Calculated properties

Formula; Space group; Case; Theory; Remark; Result; experiment
Rb3TeF; Pm-3m; -; DFT-LDA; -; lowest zone-center optical phonon frequency (negative if imaginary) 51.33 cm⁻¹; -
Y3HfO; Pm-3m, #221; -; SevenNet-l3i5 (machine-learned potential); -; average volume per atom 21.9 Å3/atom; -
In2GaAlP4; I-42m; -; HSE06 hybrid DFT; -; calculated band-gap energy 2.19 eV; Al0.25Ga0.25In0.5P (alloy, F-43m): band gap = 2.25 eV (disordered alloy, at direct-indirect crossover composition)
Pb2MgSnTe4; R3m; -2% biaxial strain in the (11-20) plane; r2SCAN meta-GGA; -; average volume per atom 31.4 Å3/atom; -
Pb4SiGe3; R3m, #160; -; optB88-vdW; -; average volume per atom 31.1 Å3/atom; -
fluorite-type SrF2; -; -; r2SCAN meta-GGA; -; "vL (polycrystal) 5.353 km s⁻¹; transverse acoustic velocity vT in polycrystalline form 2.883 km s⁻¹; θD^el 378.5 K"; longitudinal speed of sound = 5.248 km/s (fluorite, 295 K, Hill average of single-crystal constants, ultrasonic pulse), transverse speed of sound = 2.845 km/s (300 K, Hill average of single-crystal elastic constants), Debye temperature = 380 K (from elastic constants, ultrasonic elastic constants at low temperature)
Ca2N2F; C2/c, #15; -; vdW-DF3-opt2; -; formation energy per atom -1.79 eV per atom; -
ScTaN2; R3m, #160; -; r2SCAN meta-GGA; -; formation energy per atom -1.78 eV per atom; -
Fr2Ga2P2O; C2/m, #12; -; HSE06 hybrid DFT; -; calculated band-gap energy 1.83 eV; -
Y2O3; Pbcn, #60; at 15 GPa; r2SCAN meta-GGA; -; calculated band-gap energy 5.00 eV; Y2O3 (Ia-3) at ambient pressure: band gap = 5.6 eV (approximate)
Mg4SiGe3N8; P1, #1; -; GGA-PBEsol; -; bulk modulus K 160 GPa; -
LaCu2Si; R-3m, #166; -; GGA-PBEsol; -; θD^el 330.2 K; -
Nb3VP4; P3m1, #156; -; PET-OMat-S (machine-learned potential); doubtful: it relaxed to a cell whose proportions differ from the given one's by over 8%; lowest zone-center optical phonon frequency (negative if imaginary) 109.2 cm⁻¹; -
Ba2FeLi; R3m, #160; -; r2SCAN meta-GGA; not the ground state; net magnetic moment μ 0.67 μB per atom; -
MoCo4Al3; P4/mmm, #123; -; HSE06 hybrid DFT; -; net magnetic moment μ 0.46 μB per atom; -
Au2Al2SSe3; C2; -; rVV10+U; -; "transverse acoustic velocity vT in polycrystalline form 1.502 km s⁻¹; θD^el 173.9 K"; -